{"compound": "MgS4Sc2", "space_group": "Fd-3m, No. 227", "method": "HSE06", "calculated E_gap [eV]": 2.63, "measured": "band gap = 3.0 eV (powder, 300 K, optical)"}
{"compound": "Fe2P4Sr", "space_group": "I4/mmm, No. 139", "method": "PBE", "calculated E_gap [eV]": 0.00}
{"compound": "monoclinic GdNbO4", "method": "r2SCAN", "calculated E_gap [eV]": 4.15, "measured": "band gap = 4.93 eV (monoclinic fergusonite, powder, UV-vis diffuse reflectance)"}
{"compound": "CsF6Pd2", "space_group": "Imma, No. 74", "method": "r2SCAN", "calculated E_gap [eV]": 0.59}
{"compound": "CsLaO2", "space_group": "P63/mmc, No. 194", "method": "HSE06", "calculated E_gap [eV]": 4.25}
{"compound": "TlAgCd2Se4", "space_group": "I-4", "method": "r2SCAN+rVV10", "calculated E_gap [eV]": 0.07}
{"compound": "orthorhombic CeFeO3", "method": "r2SCANh", "calculated E_gap [eV]": 1.33}
{"compound": "I-Cu2S4W", "method": "an optimally tuned hybrid with spin-orbit coupling", "calculated E_gap [eV]": 2.77, "measured": "optical gap = 2.1 eV (roughly, at an unstated temperature, by diffuse reflectance, on a powder)"}
{"compound": "CClN", "space_group": "P-3m1, No. 164", "method": "r2SCAN+D4", "calculated E_gap [eV]": 6.58}
{"compound": "TlSO3F", "space_group": "P21/m", "method": "HSE06", "calculated E_gap [eV]": 6.15}
{"compound": "Cs2GeP2", "space_group": "Ibam, No. 72", "method": "r2SCAN", "calculated E_gap [eV]": 1.45}
{"compound": "AlGaTe4Zn2", "space_group": "I-42m, No. 121", "method": "r2SCAN+rVV10", "calculated E_gap [eV]": 0.00}
{"compound": "AlClO", "space_group": "Pmmn, No. 59", "system": "start: r²SCAN", "method": "GW (G0W0@r2SCAN)", "calculated E_gap [eV]": 9.17}
{"compound": "Br6CuGaRb2", "space_group": "Fm-3m, No. 225", "method": "HSEsol", "calculated E_gap [eV]": 0.31}
{"compound": "double perovskite AlCa2NbO6", "method": "r2SCAN", "calculated E_gap [eV]": 4.03}
{"compound": "Co9H", "space_group": "Immm, No. 71", "method": "r2SCAN", "calculated E_gap [eV]": 0.00}